FeRuBa2Se6 (Fm-3m, no. 225); PBEsol; magnetization M: 0.57 Bohr magnetons per atom
L10 CoPt (P4/mmm); v2-sregTM; magnetization M: 1.13 Bohr magnetons per atom; vs measured: net moment = 1.2 μB/atom